First-principles data

AgPbSeF (P4/nmm), point defect Hᵢ×, 32-site supercell by HSE06 -> calculated widest gap near the Fermi level 1.772 eV, calculated gap between filled and empty levels 0.000 eV
Y2NCl3 (Pbcn), neutral Cl vacancy (3-fold site), 24-atom cell by HSE06 -> calculated widest gap near the Fermi level 3.072 eV, calculated gap between filled and empty levels 0.913 eV, net spin moment of the cell 1 μB, largest spin moment on one atom 0.072 μB
LaTaN₂O (Pmc2₁) by evGW0@r2SCAN -> calculated widest gap near the Fermi level 1.775 eV, calculated gap between filled and empty levels 1.775 eV; vs measured: LaTaN2O (perovskite): optical gap = 2.0 eV (powder, from absorption onset wavelength, diffuse reflectance)
Sr3Al3Ge2SbO14 (P321) by HSE06 -> calculated widest gap near the Fermi level 5.469 eV, calculated gap between filled and empty levels 5.469 eV
Ga₂B₄As₃Sb₃ (P3m1) by r2SCANh -> calculated widest gap near the Fermi level 0.919 eV, calculated gap between filled and empty levels 0.919 eV
ordered Mg₀.₅Zn₀.₅S₀.₇₅Te₀.₂₅ (P3m1) by r2SCAN -> calculated widest gap near the Fermi level 0.658 eV, calculated gap between filled and empty levels 0.658 eV
AuAlS2 (R-3m) by HSE06 -> calculated widest gap near the Fermi level 2.485 eV, calculated gap between filled and empty levels 2.485 eV
lithium indium tungstate (C2/c), point defect Va_W×, 48-site supercell by PBE0 -> calculated widest gap near the Fermi level 4.384 eV, calculated gap between filled and empty levels 4.384 eV
lithium manganate(V) (Pmn2₁), point defect F_O (site 1 of 3), 6.25% F doping by HSE06 -> calculated widest gap near the Fermi level 3.547 eV, calculated gap between filled and empty levels 3.547 eV, net spin moment of the cell 9 μB, largest spin moment on one atom 2.494 μB
Sr4CaS5 (I4/mmm), neutral H interstitial, 30-atom cell by PBEsol -> calculated widest gap near the Fermi level 0.966 eV, calculated gap between filled and empty levels 0.238 eV
Na₃GaI₄ (I4/mmm), point defect Sn_Ga, 1 in every 4 substituted by HSE06 (remark: doubtful: a missing or small moment may come from starting with too little spin, or none) -> calculated widest gap near the Fermi level 2.153 eV, net spin moment of the cell 0.000 μB, largest spin moment on one atom 0.000 μB
CuGaSnSe₄ (I4̄), point defect Va_Se×, 35-site supercell by DD-RSH-CAM -> calculated widest gap near the Fermi level 1.775 eV, calculated gap between filled and empty levels 1.775 eV; vs measured: undoped CuGaSnSe4 (tetragonal): band gap = 1.42 eV
Ga3SeS2, Cd substituting for Ga (site 4 of 6) in a sheet, 1 in 18 by PBEsol -> calculated widest gap near the Fermi level 1.524 eV, calculated gap between filled and empty levels 0.147 eV
In3AlAs4 (Pm), neutral As vacancy (site 2 of 8), 32-atom cell by HSE06 -> calculated widest gap near the Fermi level 0.406 eV, calculated gap between filled and empty levels 0.000 eV
CdSn₅Se₆ (C2/m), point defect Va_Se× (site 1 of 2), 36-site supercell by r2SCANh -> calculated widest gap near the Fermi level 0.575 eV, calculated gap between filled and empty levels 0.575 eV
nickel tungstate (P2/c), point defect Pd_Ni, 25% Pd doping by GW (G₀W₀@r2SCAN) (remark: not the ground state; doubtful: the run may have ended in a false, metastable or unconverged electronic or spin state) -> calculated widest gap near the Fermi level 1.980 eV, calculated gap between filled and empty levels 1.980 eV; vs measured: undoped NiWO4 (wolframite, P2/c): band gap = 2.97 eV
Be3ZnSe4 (P-43m), I substituting for Se, 1 in 32 by HSE06 -> calculated widest gap near the Fermi level 3.290 eV, calculated gap between filled and empty levels 0.000 eV
BaH₂O₇Cl₂ (C2/c), point defect Te_Cl, 1 in every 4 substituted by AM05 -> calculated widest gap near the Fermi level 4.361 eV, calculated gap between filled and empty levels 0.325 eV
ordered Cs₀.₅K₀.₅MgSb (P4mm), point defect Va_Cs×, 24-site supercell by r2SCAN -> calculated widest gap near the Fermi level 1.613 eV, calculated gap between filled and empty levels 0.000 eV
ordered AlP₀.₆₂₅Sb₀.₃₇₅ (Amm2), point defect S_P (site 1 of 4), 1 in every 20 substituted by HSE06 (remark: doubtful: the k-mesh, or the interpolation on it, may be too coarse) -> calculated widest gap near the Fermi level 1.118 eV
defect stannite zinc gallium selenide by DD-RSH-CAM -> calculated widest gap near the Fermi level 2.423 eV, calculated gap between filled and empty levels 2.423 eV; vs measured: band gap = 2.32 eV (defective stannite, single crystal, 298 K, optical absorption)
magnesium oxide (Fm3̄m), point defect Ga_Mg, 6.25% Ga doping by MS-PBEl -> calculated widest gap near the Fermi level 3.315 eV, calculated gap between filled and empty levels 0.000 eV; vs measured: undoped MgO (magnesia, Fm-3m): band gap = 7.8 eV
ordered InTe₀.₂₅Se₀.₃₇₅S₀.₃₇₅ (Pm), point defect Va_S× (site 3 of 3), 32-site supercell by N12 -> calculated widest gap near the Fermi level 0.364 eV, calculated gap between filled and empty levels 0.364 eV
Ag2VAsO6 (P-1), Ti substituting for V, 1 in 4 by r2SCAN -> calculated widest gap near the Fermi level 1.606 eV, calculated gap between filled and empty levels 0.000 eV
RuOsTe₄ (P2/m) by HSE06 -> calculated widest gap near the Fermi level 1.097 eV, calculated gap between filled and empty levels 1.097 eV
Pb8S5Se3 (Pmm2) by HSE06 -> calculated widest gap near the Fermi level 0.807 eV, calculated gap between filled and empty levels 0.807 eV
CsCu₃S₂ (P3̄m1) by LC-ωPBE -> calculated widest gap near the Fermi level 7.043 eV, calculated gap between filled and empty levels 7.043 eV
Mg₂Cd₃HgTe₆ (P4̄m2), point defect Va_Te× (site 2 of 3), 24-site supercell by HSE06 -> calculated widest gap near the Fermi level 1.505 eV, calculated gap between filled and empty levels 1.505 eV
Cs₂CaI₄ (I4/mmm), point defect Cl_I (2-fold site), 1 in every 20 substituted by HSE06 -> calculated widest gap near the Fermi level 4.844 eV, calculated gap between filled and empty levels 4.844 eV
Sr₄Bi₂O (P2₁/m), point defect Va_Sr× (site 2 of 3), 28-site supercell by r2SCAN -> calculated widest gap near the Fermi level 0.748 eV, calculated gap between filled and empty levels 0.748 eV
orthorhombic copper germanate, point defect Bi_Ge, 12.5% Bi doping by GW (G₀W₀@HSE06) (remark: not the ground state; doubtful) -> calculated widest gap near the Fermi level 2.480 eV; vs measured: undoped CuGeO3 (orthorhombic chain germanate, Pmma): band gap = 3.5 eV (optical absorption)
Cd3Zn3Se5Te (Cm), In substituting for Cd (site 2 of 3), 1 in 9 by LDA -> calculated widest gap near the Fermi level 0.477 eV, calculated gap between filled and empty levels 0.000 eV